How well do first-principles methods describe Sr2AuN (Cmcm)?

Volume
- calculated, r2SCAN: 23.49 Å³/atom
- calculated, LDA: 21.9 Å³/atom
- calculated, PBE: 24 Å³/atom
- calculated, rev-vdW-DF2: 23.23 Å³/atom
- calculated, PBEsol: 22.8 Å³/atom
- calculated, PET-MAD-S 1.6 (machine-learned potential): 23.52 Å³/atom
- measured: 23.61 Å³/atom (diffraction)